DFT results

Q: What does DFT-LDA give for a (001)-oriented surface of orthorhombic FeSb$_2$ (iron diantimonide) (Pnnm, No. 58) (6.2 Å film) (remark: doubtful)?
A: The DOS within ~0.2 eV of E$_F$ is 0.959 states/eV per atom.

Q: What does DFT (PBE) give for neutral $\mathrm{V_{Al}}$ (site 3 of 4) in orthorhombic TiTaAl$_4$ (Amm2, No. 38) (36-atom cell, from the pure elements)?
A: The formation energy E$_f$ is 1.94 eV.

Task: estimate the MS2 result for a neutral Au interstitial in KAuCl4 (P21/c) (24-atom cell) (remark: doubtful).
Answer: total spin moment m$_s$ of the cell 1 μ_B and largest single-site spin moment (m$_{max}$) 0.424 μ_B

Q: What does r2SCAN meta-GGA give for high-temperature clinoenstatite (magnesium metasilicate) (C2/c, No. 15)?
A: The smallest interatomic separation is 1.593 angstrom.

Task: estimate the mBJ result for $\mathrm{As_{S}}$ (site 2 of 3) in wurtz-stannite Li$_2$CdSnS$_4$ (1 in 16).
Answer: total spin moment m$_s$ of the cell 1 μ_B and largest single-site spin moment (m$_{max}$) 0.427 μ_B

Q: What does DFT (PBEsol) give for a neutral Li interstitial in Sc2GaAlO6 (R3) (40-atom cell)?
A: The maximum atomic displacement in the host lattice is 0.538 angstrom.

Q: What does DFT (PBE) give for rhombohedral ordered Hg$_{0.5}$Zn$_{0.5}$S(11-20) (R3m, No. 160) (8.1 Å film)?
A: The electron affinity (EA) is 4.54 eV.

Q: What does DFT (PBEsol) give for rhombohedral FePd (iron palladium) (R-3m, No. 166)?
A: The DOS within ~0.2 eV of E$_F$ is 0.842 states/eV per atom, the ⟨v$_F$⟩ is 3.915 10⁵ m/s, the spin polarization near the Fermi level is -66.69 % and the largest single-site spin moment (m$_{max}$) is 2.901 μ_B.
When FePd (P4/mmm) is measured, the ordered moment is 2.9 μB (for Fe, neutron diffraction).

Task: estimate the DFT-LDA result for the (10-10) surface of PtCuSn2 (P-3m1) (7.1 Å film).
Answer: γ$_{surf}$ 1.12 J m⁻²

Q: What does DFT (PBEsol) give for monoclinic In$_2$AlGaS$_3$Se (Pm, No. 6)?
A: The mass density is 4.741 g/cm³, the mean nearest-neighbour distance is 2.443 angstrom, the unit-cell edge length a is 4.460 angstrom, the lattice parameter b is 3.817 angstrom, the lattice parameter c is 10.32 angstrom and the lattice parameter β (conventional cell) is 90.16 °.

Q: What does r2SCAN+D4 give for cubic ordered Na$_{0.25}$Li$_{0.75}$F (Pm-3m, No. 221)?
A: The average high-frequency dielectric constant is 1.933, the polarization-averaged long-wavelength refractive index is 1.390 and the birefringence (n$_e$ − n$_o$) is 0.000.

Task: estimate the r2SCAN meta-GGA result for neutral $\mathrm{N_{i}}$ in monoclinic Sc$_2$In$_2$GaN$_5$ (Cm, No. 8) (30-atom cell).
Answer: maximum atomic displacement in the host lattice 0.570 angstrom

Task: estimate the PBE+D3(BJ) result for Sb4As3Br3 (C2/m).
Answer: theoretical bandgap 0.00 eV

Q: What does DFT (PBEsol) give for rhombohedral ScAl$_3$O$_6$ (R3, No. 146)?
A: The ΔE$_f$ is -3.19 eV per atom.

Q: What does DFT (PBE) give for tetragonal NiAgIn$_4$(100) (I422, No. 97) (13.6 Å film)?
A: The mean nearest-neighbour distance is 2.740 angstrom, the z$_{max}$ − z$_{min}$ of the slab's atomic positions is 12.35 angstrom and the smallest interatomic separation is 2.628 angstrom.

Task: estimate the PW91 result for $\mathrm{Ru_{Ir}}$ in cubic Ir$_2$Zn$_{11}$ (I-43m, No. 217) (1 in 4) (remark: doubtful: it includes the strain energy of another functional's geometry).
Answer: ΔE$_{sub}$ 0.65 eV

Task: estimate the DFT (PBEsol) result for tetragonal ZrCoNiSi$_2$(100) (I-4m2, No. 119) (5.6 Å film).
Answer: mean nearest-neighbour distance 2.318 angstrom, z$_{max}$ − z$_{min}$ of the slab's atomic positions 4.124 angstrom and smallest interatomic separation 2.173 angstrom

Task: estimate the WC result for Hf4CN3 (Pm-3m).
Answer: DOS within ~0.4 eV of E$_F$ 0.264 states/eV per atom

Task: estimate the rev-vdW-DF2 result for a sheet of CdCl2 (R-3m) (3 layers).
Answer: theoretical direct gap E$_g$,dir 3.529 eV
In the lab, bulk CdCl2 (R-3m) shows a band gap of 6.4 eV (single crystal, near-normal-incidence reflectance).

Q: What does DFT (PBEsol) give for neutral $\mathrm{O_{i}}$ in scrutinyite (lead dioxide) (24-atom cell)?
A: The maximum atomic displacement in the host lattice is 0.451 angstrom.

Task: estimate the DFT (PBEsol) result for D03 Mg$_3$La(110) (7.9 Å film).
Answer: DOS within ~0.2 eV of E$_F$ 0.840 states/eV per atom

Q: What does DFT (PBE) give for rhombohedral CdHgSeTe(11-20) (R3m, No. 160) (4.6 Å film)?
A: The γ$_{surf}$ is 0.12 J m⁻².

Task: estimate the MACE-MPA-0 (machine-learned potential) result for orthorhombic TiVCo$_2$Si$_2$ (Pmn2$_1$, No. 31) (remark: without LO-TO splitting).
Answer: ω$_{max}$(Γ) 423 1/cm

Task: estimate the DFT-LDA result for monoclinic ordered Ge$_{0.4}$Si$_{0.6}$(001) (C2/m, No. 12) (5.4 Å film, hydrogen-capped).
Answer: theoretical direct gap E$_g$,dir 1.992 eV

Task: estimate the PET-OMat-S (machine-learned potential) result for neutral $\mathrm{V_{Cd}}$ (site 3 of 4) in trigonal ordered CdS$_{0.25}$Se$_{0.75}$ (P3m1, No. 156) (32-atom cell, from the pure elements).
Answer: formation energy E$_f$ 3.04 eV

Q: What does PET-OMat-S (machine-learned potential) give for $\mathrm{Ca_{Gd}}$ in rhombohedral GdYSb$_2$ (R-3m, No. 166) (1 in 7)?
A: The ΔE$_{sub}$ is 0.73 eV.

Task: estimate the DFT (PBEsol) result for tetragonal MgHgCd$_2$Te$_4$ (I-4, No. 82).
Answer: directionally averaged hole effective mass (harmonic mean) 0.155 m_0, Voigt–Reuss–Hill shear modulus 13.31 GPa, E$_{VRH}$ 35.94 GPa, highest zone-center phonon frequency of the computed cell 243.7 1/cm, mixing energy relative to MgCdTe$_2$ and HgCdTe$_2$ in the I-42d structure 3.562 meV atom⁻¹ and isotropic Poisson ratio (VRH) 0.350

Q: What does r2SCAN+D3(BJ) give for a sheet of InGaSe2 (Cm) (3 layers)?
A: The mean nearest-neighbour distance is 2.512 angstrom, the thickness excluding van der Waals radii is 13.16 angstrom and the mean interlayer spacing ⟨d⟩ is 4.989 angstrom.

Task: estimate the PET-OMAD-S (machine-learned potential) result for monoclinic HfTi$_3$Si$_3$Ge (Pm, No. 6).
Answer: ΔE$_f$ -0.81 eV per atom

Task: estimate the DFT (PBE) result for a (110) slab of NiAl (nickel monoaluminide) (about 8 Å thick).
Answer: electron work function 4.73 eV

Q: What does DFT (PBE) give for neutral $\mathrm{Si_{C}}$ (site 1 of 2) in trigonal Si$_6$GeC$_5$ (P31m, No. 157) (36-atom cell, from the pure elements)?
A: The formation energy E$_f$ is 3.09 eV.

Task: estimate the DFT (PBE) result for rhombohedral Sc$_2$ZnGeO$_6$ (R3, No. 146).
Answer: Voigt–Reuss–Hill shear modulus 65.89 GPa, E$_{VRH}$ 164.5 GPa, second-order elastic constant C$_{11}$ 282.9 GPa and second-order elastic constant C$_{12}$ 124.2 GPa